Calculated properties

Formula, Space group, System, Method, Remark, Result, lab value
BaAg2SiSe2Te2, Fmm2, "(110) surface, 3.6 Å film", HISS, -, calculated lowest direct bandgap 2.847 eV, -
B2NP, "Pmc2_1, no. 26", -, HSE12, -, calculated lowest direct bandgap 2.114 eV; hole effective mass m_h* harmonically averaged over directions 0.322 m_e, -
theta-aluminium oxide(100) surface, "C2/m, no. 12", 17.2-Å-thick slab, HSE06@PBE, -, calculated lowest direct bandgap 6.471 eV, bulk Al2O3 (R-3c): band gap 8.8 eV
BaTiSe3, P3m1, -, DFT (PBEsol), -, calculated lowest direct bandgap 0.610 eV, BaTiSe3 (P31c): band gap 0.2 eV (lowest absorption edge in polarised infrared transmission)
RbScTe2, R-3m, "(11-20) surface, 8.5 Å film", r2SCAN+D3(BJ)-ATM, -, calculated lowest direct bandgap 1.615 eV, -
Rb2PtTe2, Immm, -, hybrid DFT (HSE06), -, calculated lowest direct bandgap 2.262 eV, -
La4N2O3(010) surface, "C2/m, no. 12", 5.5-Å-thick slab, hybrid DFT (HSE06), -, calculated lowest direct bandgap 1.810 eV, -
GeSiO4, P-421m, -, PBE0@PBE, -, calculated lowest direct bandgap 5.861 eV, -
Ga2TeSe, "P6_3mc, no. 186", "sheet, layer count 3", HSE06+D3, -, calculated lowest direct bandgap 1.424 eV; hole effective mass m_h* harmonically averaged over directions 0.203 m_e, "GaTe0.5Se0.5 (alloy, monoclinic, C2/m): band gap 1.8 eV (nanostructure, photoluminescence)"
In2GaAlTe4(100) surface, "I-42m, no. 121", 16.6-Å-thick slab, hybrid DFT (HSE06), "doubtful: the cells may differ in a second way, such as a distortion that only some of them made, so their differences needn't come from the stated change", calculated lowest direct bandgap 0.745 eV, -
HgHI, "P1, no. 1", "sheet, layer count 1", rev-vdW-DF2, -, calculated lowest direct bandgap 1.773 eV, -
CsK2At3(10-10) surface, "P-3m1, no. 164", 13.5-Å-thick slab, hybrid DFT (HSE06), -, calculated lowest direct bandgap 2.980 eV, -